{"formula": "Ni2GaBi", "sg": "Pmn21", "xc": "DFT-PBE", "lattice constant a [Å]": 4.053, "lattice constant b [Å]": 6.236, "lattice constant c [Å]": 5.171, "density [g/cm³]": 10.06, "mean distance to the nearest neighbour [Å]": 2.539, "shortest distance from Bi to its first shell of neighbours [Å]": 2.753}
{"formula": "As1 Ga4 P1 Sb2", "sg": "No. 6", "xc": "DFT (r2SCAN)", "calculated band gap [eV]": 0.6}
{"formula": "Nb1 Se8 W3", "sg": "No. 44", "xc": "DFT (LDA)", "remark": "doubtful", "density of states within about 0.4 eV of the Fermi level [states/eV per atom]": 0.262}
{"formula": "B3 aluminium antimonide", "case": "-2.4% [110] uniaxial strain", "xc": "DFT-PBEsol", "remark": "without LO-TO splitting", "highest zone-center phonon frequency [cm-1]": 317, "measured": "unstrained AlSb (F-43m): highest zone-centre phonon 319 cm⁻¹ (infrared reststrahlen reflectivity)"}
{"formula": "Sc2Ge2Te5", "sg": "P3m1", "xc": "PET-OMAD-S (machine-learned potential)", "remark": "doubtful: it includes the strain energy of another functional's geometry", "energy relative to the P-3m1 order with 29% unlike pairs [meV/atom]": 5.038}
{"formula": "Ca3 O4 V1", "sg": "No. 221", "xc": "hybrid DFT (HSE06)", "calculated band gap [eV]": 4.1}
{"formula": "Bi1 Mn2 O6 Sr1", "sg": "No. 107", "case": "-3.6% [100] uniaxial strain", "xc": "PBEsol+U", "net magnetic moment [μB/atom]": 0.7}
{"formula": "bcc elemental iron", "sg": "No. 229", "case": "-1.2% [001] uniaxial strain", "xc": "DFT-PBE", "density of states within about 0.2 eV of the Fermi level [states/eV per atom]": 0.930, "mean Fermi velocity [10⁵ m/s]": 4.235, "spin polarisation near the Fermi level [%]": 45.13, "largest spin moment on one atom [μB]": 2.132, "measured": "unstrained Fe (α, Im-3m): ordered moment 2.175 μB (for Fe, 300 K, spin moment)"}
{"formula": "Fe3 Mn1", "sg": "No. 123", "xc": "PET-OMat-S (machine-learned potential)", "volume [Å³/atom]": 11}
{"formula": "CsFeS2", "sg": "Immm", "case": "+3% biaxial strain in the (001) plane, other dimensions held", "xc": "DFT-PBEsol", "calculated band gap [eV]": 0.7}
{"formula": "As2 Ga8 P3 Sb3", "sg": "No. 6", "case": "-1.2% biaxial strain parallel to (100)", "xc": "DFT-PBE", "longest distance from Sb to its first shell of neighbours [Å]": 2.656, "strain normal to the (100) plane [%]": 0.527}
{"formula": "Li2 Pd7 Pt7", "sg": "No. 8", "case": "+0.8% biaxial strain parallel to (010)", "xc": "DFT-PBE", "volume [Å³/atom]": 15}
{"formula": "cobalt monoaluminide", "sg": "No. 166", "case": "ferromagnetic (11-20) sheets with alternating magnetization", "xc": "DFT (LDA)", "net magnetic moment [μB/atom]": 0.0}
{"formula": "Ge3 Pb1", "sg": "No. 63", "xc": "PET-OMat-S (machine-learned potential)", "shear modulus (Hill average) [GPa]": 24.35, "Young's modulus (Hill average) [GPa]": 61.91, "Poisson's ratio (Hill average)": 0.271, "longitudinal speed of sound in a polycrystal [km/s]": 3.541, "transverse speed of sound in a polycrystal [km/s]": 1.984, "elastic Debye temperature [K]": 215.1}
{"formula": "Mo1 Se1 Te1", "sg": "No. 186", "case": "-1% biaxial strain parallel to (0001)", "xc": "PBE+D2", "volume [Å³/atom]": 23}
{"formula": "Pt1 S2 Se2 Ta1", "sg": "No. 164", "xc": "MS2", "density of states within about 0.2 eV of the Fermi level [states/eV per atom]": 0.317}